Calculated properties

Q: What does Stillinger-Weber (force field) give for HgZn4Te5 (space group No. 160) (under 1 GPa)?
A: The softest optical mode frequency at q = 0 (negative if unstable) is 27.23 cm-1.

Task: estimate the SOGGA11 result for SnGeSeTe (space group No. 99).
Answer: C44 8.87 GPa and Poisson's ratio from the Hill-averaged bulk and shear moduli 0.272

Q: What does PBEsol give for KBrCl2 (space group No. 166)?
A: The formation energy is -1.12 eV atom⁻¹.

Q: What does HSE06 give for Sc6SiGeC2 (space group Fm-3m) (-1.6% biaxial strain in the (001) plane) (remark: without LO-TO splitting)?
A: The ω_max(Γ) is 634 cm-1.

Q: What does PBEsol give for Al2SiO (space group No. 122)?
A: The volume per atom is 15.4 Å^3/atom.

Q: What does PBEsol give for Mo2SiGe (space group No. 47)?
A: The softest optical mode frequency at q = 0 (negative if unstable) is -129.9 cm-1.

Q: What does HSE06 give for CdZn2STe2 (space group C222)?
A: The formation energy is -0.49 eV atom⁻¹.

Task: estimate the WC result for HfTiNbCu (space group No. 99) (with the lattice vectors of HfTiNbAu).
Answer: density of electronic states g(E) within roughly 0.2 eV on either side of the Fermi level 1.250 states/eV per atom and mean Fermi velocity ⟨vF⟩ 3.085 10⁵ m/s

Task: estimate the SevenNet-0+D3(BJ) (machine-learned potential) result for KCdSbCl6 (space group No. 149) (-3% biaxial (0001) strain at constant perpendicular cell length).
Answer: elastic strain energy 9.693 meV per atom and average in-plane stress (tensile positive) -1.837 GPa

Q: What does GW (G₀W₀@HSE06) give for Na4BaSb2 (space group R-3m)?
A: The calculated Eg is 1.58 eV.

Q: What does rev-vdW-DF2 give for Hf4PbGeAs6 (space group No. 121)?
A: The density of electronic states g(E) within roughly 0.4 eV on either side of the Fermi level is 0.398 states/eV per atom.

Q: What does vdW-DF give for Pd4AuCu (space group P4/mmm)?
A: The density of electronic states g(E) within roughly 0.2 eV on either side of the Fermi level is 1.273 states/eV per atom.

Task: estimate the r2SCAN result for beta-silver aluminum oxide (ε_biax = -1.2% in the (001) plane).
Answer: static relative permittivity 8.7

Q: What does PBEsol give for stannic oxide (SnO2) (space group No. 4)?
A: The mean electronic dielectric constant ε∞ is 3.094 and the long-wavelength refractive index n∞ averaged over polarisation directions is 1.759.
In the lab, SnO2 (P42/mnm) shows an electronic permittivity of 4.05 (average over crystal directions). In the lab, SnO2 (tetragonal, P42/mnm) shows a refractive index of 1.997 (293 K).

Task: estimate the r2SCAN result for Ba3FeBi2O9 (space group No. 164).
Answer: formation energy -2.06 eV atom⁻¹

Q: What does SOGGA give for Na5H4Cl (space group No. 71) (remark: doubtful)?
A: The average electron effective mass is 0.53 m_e.

Task: estimate the r2SCAN result for potassium metal (K) (space group No. 229) (ε_biax = +1% in the (001) plane).
Answer: density of electronic states g(E) within roughly 0.2 eV on either side of the Fermi level 0.710 states/eV per atom, mean Fermi velocity ⟨vF⟩ 8.881 10⁵ m/s, unscreened plasma energy averaged over polarisation directions 4.231 eV, in-plane Drude plasma frequency 4.234 eV, c-axis Drude plasma frequency 4.227 eV and orientation-averaged ρλ product 23.01 10⁻¹⁶ Ω m²
Experimentally, unstrained K (Im-3m) has a plasma energy of 3.9 eV. Experimentally, unstrained K (bcc, Im-3m) has a plasma energy of 3.72 eV (optical).

Q: What does PBEsol give for LiNi7 (space group Fm-3m) (on the lattice of PtNi7)?
A: The calculated Eg is 0.00 eV.

Task: estimate the optB86b-vdW result for Ra3CaO4 (space group No. 65) (remark: doubtful).
Answer: direction-averaged hole mass mh (harmonic mean) 0.888 m_e

Q: What does r2SCAN give for Sr5Ga (space group No. 123) (with the lattice vectors of Ca5Ga)?
A: The ρλ along the c-axis is 95.83 10⁻¹⁶ Ω m².

Q: What does HSE06 give for BaSrAg2Ge6 (space group Amm2)?
A: The formation energy is -0.29 eV atom⁻¹.

Q: What does PBEsol give for ZrIrLiAl (space group F-43m)?
A: The bulk modulus B0 is 147 GPa.

Q: What does LDA give for InGa3PSb2As (space group Pmm2) (-1% uniaxial strain along [001])?
A: The softest optical mode frequency at q = 0 (negative if unstable) is 52.95 cm-1.

Q: What does HSE06 give for MoW3O12 (space group No. 8)?
A: The volume per atom is 13.9 Å^3/atom.

Task: estimate the PBEsol result for FePt2 (space group Immm).
Answer: volume per atom 14.0 Å^3/atom

Q: What does HSE06+D3 give for Bi2OS2 (space group P4/nmm) (+3% biaxial strain in the (001) plane, other dimensions held)?
A: The calculated Eg is 1.34 eV.
Experimentally, Bi2OS2 (P4/nmm) has an optical gap of 0.99 eV (from a Tauc plot that assumes a direct transition, at an unstated temperature, by diffuse reflectance, on a powder).

Task: estimate the r2SCAN result for Sr2ScBiO6 (space group R-3).
Answer: unit-cell parameter a 5.833 Å, lattice constant c 14.09 Å, ρ 6.303 g/cm³ and mean NN distance 2.176 Å

Task: estimate the LDA result for cristobalite-type PNO (space group No. 24).
Answer: calculated Eg 5.08 eV

Q: What does B3LYP give for tungstic oxide (WO3) (space group No. 113) (ε_biax = +1.5% in the (001) plane)?
A: The volume per atom is 14.3 Å^3/atom.
Experimentally, unstrained WO3 (P21/c) has a volume of 13.24 Å³/atom (diffraction).

Q: What does HSE06 give for Rb2TeBr4I2 (space group C2/m)?
A: The calculated minimum direct band gap is 2.613 eV.

Task: estimate the r2SCAN result for Pb2In2O5 (space group P4/mmm) (on the lattice of Ba2In2O5).
Answer: softest optical mode frequency at q = 0 (negative if unstable) -158.3 cm-1

Task: estimate the OFR2 result for SrCa2S3 (space group No. 164).
Answer: volume per atom 23.8 Å^3/atom